Computed values

## Hf1 O10 Y4 Zr1 (space group No. 38)
SevenNet-0 (machine-learned potential) results
E$_{f}$: -3.5 eV atom⁻¹

## europium(II) selenide (space group No. 225)
PBE results
remark: doubtful
near-Fermi-level density of states (DOS, window half-width ≈ 0.2 eV): 0.084 states/eV per atom
spin polarization P close to the Fermi level: 95.86 %

## ordered Na$_{0.25}$Li$_{0.75}$H (space group No. 47), +1.5% biaxial strain in the (100) plane
LDA results
average electron effective mass: 0.35 m0

## Pb2 Se3 Sn1 (space group No. 47)
RPBE results
near-Fermi-level density of states (DOS, window half-width ≈ 0.4 eV): 0.378 states/eV per atom

## ordered In$_{0.5}$Ga$_{0.5}$N (space group No. 115), +5.4% shear strain between [110] and [001]
HSE06@PBE results
theoretical E$_{gap}$: 1.3 eV
expt.: In0.5Ga0.5N (alloy, wurtzite, P63mc): band gap = 1.75 eV (film, 295 K, optical absorption)

## ordered Sn$_{0.5}$Si$_{0.5}$ (space group No. 51)
BLYP results
cell volume per atom: 30 Å³/atom

## C2 Si1 Ti1 (space group No. 156), +0.8% biaxial strain in the (11-20) plane
PBEsol results
remark: doubtful: the k-points may have missed a band edge, or a crossing of bands
theoretical smallest direct gap: 1.056 eV

## ReSeTe (space group P-6m2)
r2SCAN+rVV10 results
magnetic moment: 0.2 μB per atom

## Li2 Mg1 Pb1 (space group No. 194)
MACE-MPA-0 (machine-learned potential) results
elastic stiffness constant C$_{44}$: 13.26 GPa
polycrystalline Poisson's ratio ν (Hill average): 0.238
polycrystalline longitudinal elastic wave velocity v$_{l}$: 3.445 km/s
speed of sound (shear waves, polycrystal): 2.019 km/s
Debye characteristic temperature from elastic data: 235.4 K

## N5 Sc4 Y1 (space group No. 87)
PBE results
remark: doubtful: it includes the strain energy of another functional's geometry
E$_{f}$: -1.8 eV atom⁻¹

## Mo1 S1 Se1 (space group No. 187), -0.8% biaxial strain in the (0001) plane
PBE+D3(BJ) results
remark: doubtful
ε$_{s}$: 14

## Pt1 S1 Se1 (space group No. 5)
r2SCAN results
near-Fermi-level density of states (DOS, window half-width ≈ 0.4 eV): 0.144 states/eV per atom